DFT results

W3MoO12 (Amm2), +2.4% uniaxial strain along [010]
functional: r2SCAN
volume per atom: 14.1 Å³ per atom

tetragonal GeO2, external pressure of 8 GPa
functional: MACE-MPA-0+D3(BJ) (machine-learned potential)
modulus of rigidity (Hill average): 136.7 GPa
modulus of elasticity (Hill average): 347.4 GPa
elastic stiffness c11: 329.1 GPa
elastic stiffness c12: 221.5 GPa
elastic stiffness c13: 169.4 GPa
elastic stiffness c33: 511.1 GPa
experiment: GeO2 (P42/mnm) at ambient pressure: C11 337.2 GPa (single crystal, ultrasonics), C13 187.4 GPa (single crystal, ultrasonics), C33 599.4 GPa (single crystal, ultrasonics); GeO2 (rutile structure, P42/mnm) at ambient pressure: C12 188.2 GPa (298 K); GeO2 (rutile, P42/mnm) at ambient pressure: shear modulus 150.9 GPa (293 K, Hill average of single-crystal elastic constants, ultrasonic pulse); GeO2 (tetragonal, P42/mnm) at ambient pressure: Young's modulus 378 GPa (isotropic average)

Al12Co2Sr13 (C2/m)
functional: PBE
volume per atom: 29.2 Å³ per atom

Ga2AlN3 (P3m1)
functional: MACE-MPA-0+D3(BJ) (machine-learned potential)
volume per atom: 11.1 Å³ per atom

B3 AlSb
functional: LDA
bulk modulus B0: 56 GPa
experiment: bulk modulus 57 GPa (zincblende, EDXD)

AsBrCoZn (R3m), biaxially strained by +2.4% in the (0001) plane
functional: PET-MAD-S 1.6 (machine-learned potential)
energy relative to the unstrained structure: 6.230 meV per atom
average in-plane normal stress (+ tensile, − compressive): 1.970 GPa

CNZr2 (R-3m), uniaxial [11-20] strain of -1.5%
functional: PET-OMAD-S (machine-learned potential)
energy relative to the unstrained structure: 3.044 meV per atom
tension-positive uniaxial stress: -5.367 GPa

TiSiO4 (P63mc), on the lattice of SnSiO4
functional: r2SCAN
remark: doubtful
hole effective mass mh* harmonically averaged over directions: 1.958 m0

C2Ge5Pb (P3m1), external pressure of 16 GPa
functional: SCAN
remark: doubtful: the k-mesh, or the interpolation on it, may be too coarse
electronic density of states near the Fermi level (within about 0.2 eV): 0.251 states/eV per atom

ordered SrTe0.75Se0.25 (Pm-3m)
functional: PBEsol
volume per atom: 34.6 Å³ per atom

Sn2CGe (P-4m2), at 6 GPa
functional: revPBE
calculated E_gap: 0.00 eV

Co3Ge3PtSi (Pm)
functional: LDA
volume per atom: 13.1 Å³ per atom